[r2SCAN] RuScLiTe (space group F-43m, No. 216): atomic volume = 16.3 Å3/atom
[r2SCAN] ZnTa13C14 (space group R-3, No. 148): shear modulus = 219 GPa, modulus of elasticity = 536 GPa
[r2SCAN] NbFe10Co18Ni4Cu2Ga13 (space group Pm): shear modulus = 87 GPa, modulus of elasticity = 224 GPa
[HSE06+D3] Cu3AsS4 (space group P-43m, No. 215): E_form = -0.25 eV/atom [measured: Cu3AsS4 (Pmn21): formation enthalpy = -172.2 kJ/mol, or -0.2231 eV/atom (powder, 298 K, EMF)]
[r2SCAN] FeTi2H2(1 0 3) slab (space group I4/mmm, No. 139), slab: large: DFT-r2SCAN adsorption energy of atomic chlorine = -2.66 eV, OH adsorption energy (r2SCAN) = -2.27 eV, difference in adsorption energy (Cl minus OH) at the r2SCAN level = -0.39 eV
[r2SCAN] GaBeSiN3 (space group C222, No. 21): shear modulus = 154 GPa, modulus of elasticity = 376 GPa
[r2SCAN] Fe3Ni2Te4 (space group C2/m, No. 12) (remark: the magnetic order is undecided): maximum local moment m_max = 3.04 μ_B, μ0M = 0.00 T, abs((N_↑ − N_↓)/(N_↑ + N_↓)) at EF = 0.00 %, energy of the lowest non-ferromagnetic order relative to the ferromagnetic state = -3 meV per magnetic atom
[r2SCAN] Sn2GaPt3Hf3(1 0 0) slab (space group Imm2, No. 44): workfunction = 4.22 eV
[r²SCAN+rVV10] AgCs2As (space group Cmcm, No. 63): atomic volume = 35.5 Å3/atom
[r2SCAN] Ni2Si3P3(11-20) slab (space group R-3, No. 148), no spin: specific surface energy = 1.24 J/m2
[HSE06] AgZn2InS4 (space group I-4): E_form = -0.75 eV/atom
[HSE06] ordered In0.25Al0.75As (space group Pmn21, No. 31): theoretical bandgap energy = 2.08 eV